Formula; Space group; Case; Theory; Remark; Result; lab value
chalcopyrite BeSnP2; -; -; HSE06 with spin-orbit coupling where it matters, at 300 K; -; HSE06 density-of-states hole mass m_dh 0.45 m₀; -
beta-Co2As2O7; C2/m; -; r2SCAN; -; mean atomic volume 11.8 Å^3/atom; Co2As2O7 (P-1): volume = 11.81 Å³/atom (295 K, diffraction)
Y4Pt3; R-3; -; r2SCAN; -; "specific surface energy of the easiest face in its most favourable termination 1.03 J m-2; work function Φ for the most stable facet and termination 3.15 eV"; -
GaAl3P4; P-43m; -; r2SCAN; -; "hydrogenic donor ionization energy E_D 91.9 meV; effective Bohr radius of a hydrogenic donor 7.8 Å; ε_static (point-charge screening) 10.0"; -
Ge3SiO8; P3_221; interstitial Na (Na_i); r²SCAN, against HSE06's band edges; -; "donor transition level below the conduction band minimum 0.81 eV; ionisation energy of the defect's deepest level with respect to the closer band edge 0.81 eV"; -
Ba4In2Te2Se5; P4/mbm; -; r²SCAN+rVV10; -; mean atomic volume 32.4 Å^3/atom; -
Li2SrGeTe4(100) slab; I-42m; -; band alignment (HSE06, as a correction to r²SCAN+rVV10); about 0.5 eV more on a face of like energy; HSE06 limiting driving force for water splitting at pH 7 on the most stable surface -1.12 eV; -
ZrNbTc; I4mm; -; r2SCAN; -; "shear modulus G 80 GPa; E 208 GPa"; -
Al2Te4O11; P1; -; r²SCAN+D4; -; calculated energy gap 3.44 eV; -
La2Al3; Cmce; -; r2SCAN; -; formation energy from the elements -0.47 eV/atom; -
PtSnTe; P2_13; -; a search for surface states (r²SCAN); "may differ on a face or cut of like energy; a narrow gap among heavy atoms, without spin-orbit coupling"; calculated portion of the bandgap spanned by surface states 0.17 eV; -
Ba2Zn2B6O13; P-1; -; HSE06; -; calculated energy gap 6.19 eV; -